Simulation summary

Task: estimate the DFT-PBEsol result for SrMgSn2Se4 (Imma) (Imma order with 62% unlike pairs).
Answer: atomic volume 26.0 Å3/atom

Q: What does PET-OMat-S (machine-learned potential) give for Au5AgSb (P4/mmm) (-4.5% biaxial strain in the (100) plane)?
A: The atomic volume is 19.7 Å3/atom.

In the lab, TiC (Fm-3m) shows a volume of 10.13 Å³/atom (diffraction).
Task: estimate the DFT-PBEsol result for zinc blende TiC.
Answer: atomic volume 12.9 Å3/atom

Q: What does DFT-PBEsol give for NbVRu3Ge2 (R3m)?
A: The atomic volume is 14.9 Å3/atom.

Q: What does MACE-MPA-0 (machine-learned potential) give for Ta2Sb2SO (P-1)?
A: The atomic volume is 20.7 Å3/atom.

Task: estimate the PET-MAD-S 1.6 (machine-learned potential) result for Mo12As3P (Fm-3).
Answer: atomic volume 14.8 Å3/atom

Q: What does DFT-PBEsol give for Ti2ZrC (P6_3/mmc)?
A: The atomic volume is 15.1 Å3/atom.

Q: What does DFT-r2SCAN give for Si2GeSn (P2/m) (+1.5% biaxial strain in the (010) plane)?
A: The atomic volume is 24.7 Å3/atom.

Task: estimate the WC result for Hf3Pt (Pm-3n).
Answer: atomic volume 19.2 Å3/atom

Task: estimate the EAM (force field) result for Al4Ni3Ag (P-4m2) (+1.6% uniaxial strain along [001]).
Answer: atomic volume 14.9 Å3/atom

Experiment gives unstrained C14H4S12 (P21) a volume of 16.21 Å³/atom (210 K, diffraction).
Task: estimate the PET-MAD-S 1.6+D3(BJ) (machine-learned potential) result for C14H4S12 (P2_1) (-0.8% uniaxial strain along [100]).
Answer: atomic volume 15.6 Å3/atom

Task: estimate the rev-vdW-DF2 result for TiPtSe2Te2 (P3m1) (+1.5% uniaxial strain along [1-100]).
Answer: atomic volume 24.2 Å3/atom

Q: What does Stillinger-Weber (force field) give for Cd5HgSSe5 (R3)?
A: The atomic volume is 27.3 Å3/atom.

Task: estimate the DFT-r2SCAN result for InGa2AlSb4 (P-42m).
Answer: atomic volume 30.5 Å3/atom

Q: What does PET-MAD-S 1.6 (machine-learned potential) give for cubic TiAl3 (-2% uniaxial strain along [110])?
A: The atomic volume is 15.3 Å3/atom.

Task: estimate the DFT-r2SCAN result for TaRuCoNi (Pmmm) (remark: doubtful).
Answer: atomic volume 13.1 Å3/atom

Task: estimate the DFT-PBEsol result for Ni6BBi2 (Fm-3m) (-0.5% uniaxial strain along [110]).
Answer: atomic volume 12.8 Å3/atom

Q: What does r2SCAN+D3(BJ) give for P4SO6 (P2_1/c) (at 1 GPa)?
A: The atomic volume is 15.0 Å3/atom.

Measurements on unstrained SiO2 (P43212) find a volume of 13.22 Å³/atom (293 K, diffraction).
Task: estimate the DFT-PBEsol result for keatite (SiO2) (-0.75% uniaxial strain along [001]).
Answer: atomic volume 14.3 Å3/atom

Q: What does DFT-r2SCAN give for Be2SSe (I-42d) (-2% biaxial strain in the (100) plane)?
A: The atomic volume is 15.4 Å3/atom.

Task: estimate the DFT-r2SCAN result for Al3PO7 (R3m).
Answer: atomic volume 10.1 Å3/atom

Experiment gives unstrained CsPbCl3 (Pm-3m) a volume of 35.22 Å³/atom (diffraction).
Q: What does DFT-PBEsol give for cubic CsPbCl3 (Pm-3m) (+2% uniaxial strain along [110])?
A: The atomic volume is 35.7 Å3/atom.

Q: What does SevenNet-0 (machine-learned potential) give for MgSc2SiO6 (R-3)?
A: The atomic volume is 10.2 Å3/atom.

Q: What does SevenNet-0 (machine-learned potential) give for Hg8Se3Te5 (P3m1)?
A: The atomic volume is 34.7 Å3/atom.

Q: What does MACE-MPA-0 (machine-learned potential) give for FePt2Ni (P4/mmm) (+0.5% uniaxial strain along [100])?
A: The atomic volume is 13.8 Å3/atom.

Task: estimate the N12-SX result for BaHgAsF (P4/nmm) (at 4.5 GPa).
Answer: atomic volume 21.6 Å3/atom

Q: What does vdW-DF give for PdHF6 (C2/m)?
A: The atomic volume is 12.7 Å3/atom.

Q: What does r2SCAN+rVV10 give for TiV2Fe (Immm)?
A: The atomic volume is 12.9 Å3/atom.

Q: What does DFT-r2SCAN give for Ba2AgAuIn (Pmmm)?
A: The atomic volume is 31.3 Å3/atom.

Task: estimate the SevenNet-l3i5 (machine-learned potential) result for Co2RuNi2Al5 (P4mm) (-1.5% uniaxial strain along [001]).
Answer: atomic volume 12.2 Å3/atom

Q: What does LDA+U give for CuAg2Se (C2/m)?
A: The atomic volume is 16.7 Å3/atom.

Task: estimate the EAM (force field) result for FeCo10Ni (Pmm2) (at 5 GPa).
Answer: atomic volume 10.8 Å3/atom